Cs2TeSeO8 in I-4m2, tetragonal; PBEsol; calculated E_g: 0.00 eV
Sn2SSe2Te in Pm, monoclinic, 2D slab, layer count 2; r²SCAN+D3(BJ) (remark: doubtful: the gap is so narrow that the bands may be crossed or inverted); calculated E_g: 0.10 eV
(110)-oriented anatase titanium dioxide surface, 12.0 Å thick; HSE06; calculated E_g: 3.80 eV [observed: bulk TiO2 (anatase, I41/amd): band gap 3.2 eV]
(010)-oriented IrWO4 surface in Cmmm, orthorhombic, 6.6 Å thick; LDA; calculated E_g: 0.00 eV
(100)-oriented NbTiO4 surface in I-4m2, tetragonal, 5.9 Å thick; r²SCAN+rVV10; calculated E_g: 0.00 eV
NbTaK2O6 in Fm-3m, cubic; HSE06@PBE; calculated E_g: 3.60 eV [observed: KTa0.5Nb0.5O3 (alloy): band gap 3.6 eV]
lanthanum oxyiodide in P4/nmm, tetragonal, 2D slab, 1-layer; HSE06@PBE; calculated E_g: 5.38 eV [observed: bulk LaOI (P4/nmm): band gap 4.82 eV (powder, diffuse reflectance)]
(10-11)-oriented Mg2BaSb2 surface in P-3m1, trigonal, 14.9 Å thick; HSE06+D3(BJ); calculated E_g: 1.34 eV
lead bromide in P42/mnm, tetragonal; HSE06@PBE (remark: doubtful: the step to a band edge, which was taken from another method's bands, may not hold here); calculated E_g: 3.16 eV [observed: PbBr2 (Pnma): optical gap 3.93 eV (8 K, two-photon excitation spectroscopy)]
(11-20)-oriented SnInPd surface in P3m1, trigonal, 3.4 Å thick; r2SCAN; calculated E_g: 0.00 eV
HfTiO4 in P21, (100) surface, 9.9 Å film; HSE06; calculated E_g: 3.87 eV [observed: HfTiO4 (orthorhombic, Pbcn): optical gap 3.42 eV (film, as deposited, indirect allowed transition, XPS Hf:Ti 0.48:0.52, optical absorption)]
ZrHfS4 in C2/m, monoclinic; HSE06; calculated E_g: 1.73 eV